{"compound": "tetragonal HfSiO4", "space_group": "I41/amd", "system": "Ag replacing Si (AgSi), site fraction 1/6", "method": "vdW-DF-C09", "calculated max. energy gap near EF [eV]": 3.455, "calculated ε(lowest unoccupied) − ε(highest occupied) [eV]": 0.352, "measured": "undoped HfSiO4 (amorphous): band gap 6.0 eV"}
{"compound": "monoclinic K2ZnTe2", "space_group": "C2/c", "method": "r2SCANh", "calculated max. energy gap near EF [eV]": 2.940, "calculated ε(lowest unoccupied) − ε(highest occupied) [eV]": 2.940, "measured": "K2ZnTe2 (Ibam): band gap 3.0 eV (powder, optical)"}
{"compound": "triclinic Ga13Pb2Al10N25", "space_group": "P1", "system": "dopants far apart", "method": "PBEsol", "calculated max. energy gap near EF [eV]": 1.470, "calculated ε(lowest unoccupied) − ε(highest occupied) [eV]": 0.123}
{"compound": "ScAlN2", "space_group": "R3m", "system": "neutral Sc vacancy (site 1 of 2), 32-atom cell", "method": "DD-r2SCANH", "remark": "doubtful", "calculated max. energy gap near EF [eV]": 1.580}
{"compound": "orthorhombic Zn6S5Se", "space_group": "C222", "system": "neutral Se self-interstitial (Se_i), 24-atom host supercell", "method": "MS-B86bl", "calculated max. energy gap near EF [eV]": 1.801, "calculated ε(lowest unoccupied) − ε(highest occupied) [eV]": 1.801}
{"compound": "monoclinic ScIn2Al3N6", "space_group": "Cm", "method": "SOGGA11", "calculated max. energy gap near EF [eV]": 1.901, "calculated ε(lowest unoccupied) − ε(highest occupied) [eV]": 1.901}
{"compound": "tetragonal Sr2SnO4", "space_group": "P42/ncm", "method": "r²SCAN", "calculated max. energy gap near EF [eV]": 3.620, "calculated ε(lowest unoccupied) − ε(highest occupied) [eV]": 3.620, "measured": "Sr2SnO4 (Cmce): optical gap 4.6 eV (roughly, at an unstated temperature, by optical absorption)"}
{"compound": "monoclinic GaAl3As4", "space_group": "Cm", "system": "B replacing Ga (BGa) (site 1 of 2), site fraction 1/4", "method": "r²SCAN", "calculated max. energy gap near EF [eV]": 1.392, "calculated ε(lowest unoccupied) − ε(highest occupied) [eV]": 1.392, "measured": "undoped Ga0.25Al0.75As (alloy, F-43m): band gap 2.0 eV (300 K, indirect, Schottky barrier photoresponse)"}
{"compound": "SiO2", "space_group": "P6322", "system": "Re substituting for Si, 8.33% Re", "method": "PBEsol", "calculated max. energy gap near EF [eV]": 3.350, "measured": "undoped SiO2 (hexagonal, P3121): band gap 8.9 eV (direct)"}
{"compound": "TaOCl2Br", "space_group": "C2/m", "method": "HSE06+D3(BJ)", "calculated max. energy gap near EF [eV]": 3.824, "calculated ε(lowest unoccupied) − ε(highest occupied) [eV]": 3.824}
{"compound": "monoclinic Cd4HgS4Se", "space_group": "Cm", "system": "neutral vacancy on the S sublattice (VS) (site 2 of 4), 30-atom host supercell", "method": "HSE06", "calculated max. energy gap near EF [eV]": 1.495, "calculated ε(lowest unoccupied) − ε(highest occupied) [eV]": 1.495}
{"compound": "orthorhombic Al2SiO5", "space_group": "Pnnm", "system": "Ni replacing Al (NiAl) (6-fold site), site fraction 1/8", "method": "TPSS", "remark": "doubtful", "calculated max. energy gap near EF [eV]": 2.738, "measured": "undoped Al2SiO5 (andalusite, Pnnm): band gap 9.2 eV (300 K, normal-incidence specular reflectance)"}
{"compound": "Rb3LaCl6", "space_group": "R-3", "system": "neutral La-on-Rb antisite (site 2 of 2), 30-atom cell", "method": "HSE06", "calculated max. energy gap near EF [eV]": 5.663, "calculated ε(lowest unoccupied) − ε(highest occupied) [eV]": 0.862}
{"compound": "alpha-Bi2Te3", "system": "As replacing Te (AsTe) (3-fold site), site fraction 1/21", "method": "rVV10", "calculated max. energy gap near EF [eV]": 0.227, "calculated ε(lowest unoccupied) − ε(highest occupied) [eV]": 0.000, "measured": "undoped Bi2Te3 (rhombohedral tetradymite, R-3m): band gap 0.13 eV (earlier experiments)"}
{"compound": "hexagonal ZnSe", "system": "Bi replacing Se (BiSe), site fraction 1/18", "method": "r2SCAN+D3(BJ)", "calculated max. energy gap near EF [eV]": 1.007, "calculated ε(lowest unoccupied) − ε(highest occupied) [eV]": 0.000, "measured": "undoped ZnSe (wurtzite, P63mc): band gap 2.8 eV (0 K, direct)"}
{"compound": "B-V2O5", "space_group": "C2/c", "method": "DD-PBE0", "calculated max. energy gap near EF [eV]": 2.233, "calculated ε(lowest unoccupied) − ε(highest occupied) [eV]": 2.233, "measured": "V2O5 (Pmmn): band gap 2.34 eV"}
{"compound": "monoclinic Al2B5N7", "space_group": "Cm", "method": "HSE06", "calculated max. energy gap near EF [eV]": 3.056, "calculated ε(lowest unoccupied) − ε(highest occupied) [eV]": 3.056}
{"compound": "monoclinic HCuOF", "space_group": "P21/c", "system": "neutral vacancy on the F sublattice (VF), 32-atom host supercell", "method": "RS-DDH", "calculated max. energy gap near EF [eV]": 1.992, "calculated ε(lowest unoccupied) − ε(highest occupied) [eV]": 1.992, "M_tot per cell [Bohr magnetons]": 1, "largest on-site spin moment [Bohr magnetons]": 0.779}
{"compound": "t-HfO2", "system": "vanadium replacing Hf, site fraction 1/16", "method": "DSH", "calculated max. energy gap near EF [eV]": 5.101, "calculated ε(lowest unoccupied) − ε(highest occupied) [eV]": 5.101, "M_tot per cell [Bohr magnetons]": 1, "largest on-site spin moment [Bohr magnetons]": 0.852, "measured": "undoped HfO2 (monoclinic, P21/c): band gap 5.7 eV"}
{"compound": "Y3O4Cl", "space_group": "Cmcm", "method": "r2SCAN+D3(BJ)", "calculated max. energy gap near EF [eV]": 4.870, "calculated ε(lowest unoccupied) − ε(highest occupied) [eV]": 4.870}
{"compound": "orthorhombic CaZr2TeO8", "space_group": "Cmmm", "system": "S replacing O (SO) (next to 1 Ca, 1 Te and 1 Zr), site fraction 1/16", "method": "DD-RSH-CAM", "calculated max. energy gap near EF [eV]": 4.362, "calculated ε(lowest unoccupied) − ε(highest occupied) [eV]": 4.362}
{"compound": "PbCdZn6Se8", "space_group": "P-42m", "method": "HSE06", "calculated max. energy gap near EF [eV]": 1.022, "calculated ε(lowest unoccupied) − ε(highest occupied) [eV]": 1.022}
{"compound": "Zn4STe3", "space_group": "Cm", "system": "Al substituting for Zn (site 4 of 4), 6.25% Al", "method": "PBEsol", "calculated max. energy gap near EF [eV]": 0.742, "calculated ε(lowest unoccupied) − ε(highest occupied) [eV]": 0.000}
{"compound": "triclinic Pb8S4Se3Te", "space_group": "P-1", "system": "neutral vacancy on the Pb sublattice (VPb) (site 2 of 4), 32-atom host supercell", "method": "HSE06", "calculated max. energy gap near EF [eV]": 0.997, "calculated ε(lowest unoccupied) − ε(highest occupied) [eV]": 0.000}
{"compound": "rhombohedral Na2Mn3Cl8", "space_group": "R-3m", "method": "HLE17", "calculated max. energy gap near EF [eV]": 3.407, "calculated ε(lowest unoccupied) − ε(highest occupied) [eV]": 3.407}
{"compound": "monoclinic PbTi3O7", "space_group": "P21/m", "system": "Zr replacing Ti (ZrTi) (site 3 of 3), site fraction 1/12", "method": "HSE06", "calculated max. energy gap near EF [eV]": 3.328, "calculated ε(lowest unoccupied) − ε(highest occupied) [eV]": 3.328}
{"compound": "Ga6Al2Se5S3", "space_group": "P3m1", "system": "neutral Se vacancy (site 4 of 5), 48-atom cell", "method": "TASK", "calculated max. energy gap near EF [eV]": 0.839, "calculated ε(lowest unoccupied) − ε(highest occupied) [eV]": 0.839}
{"compound": "orthorhombic ZnSiO3", "space_group": "Ibam", "system": "Pt replacing Zn (PtZn), site fraction 1/8", "method": "HSE06", "calculated max. energy gap near EF [eV]": 4.067, "calculated ε(lowest unoccupied) − ε(highest occupied) [eV]": 4.067}
{"compound": "rhombohedral Al5PAs2Sb2", "space_group": "R3m", "system": "neutral Sb antisite on the P site (SbP), 70-atom host supercell", "method": "r²SCAN", "calculated max. energy gap near EF [eV]": 0.990, "calculated ε(lowest unoccupied) − ε(highest occupied) [eV]": 0.990}
{"compound": "monoclinic Cd6Se5Te", "space_group": "Pm", "system": "As replacing Se (AsSe) (site 3 of 5), site fraction 1/10", "method": "HSE06", "remark": "doubtful", "calculated max. energy gap near EF [eV]": 0.739, "M_tot per cell [Bohr magnetons]": 0.000, "largest on-site spin moment [Bohr magnetons]": 0.000}
{"compound": "monoclinic Ga2Al5As7", "space_group": "Cm", "method": "HISS", "calculated max. energy gap near EF [eV]": 2.342, "calculated ε(lowest unoccupied) − ε(highest occupied) [eV]": 2.342}
{"compound": "rhombohedral KLuO2", "space_group": "R-3m", "system": "neutral vacancy on the O sublattice (VO), 28-atom host supercell", "method": "HSE06", "calculated max. energy gap near EF [eV]": 3.341, "calculated ε(lowest unoccupied) − ε(highest occupied) [eV]": 1.853}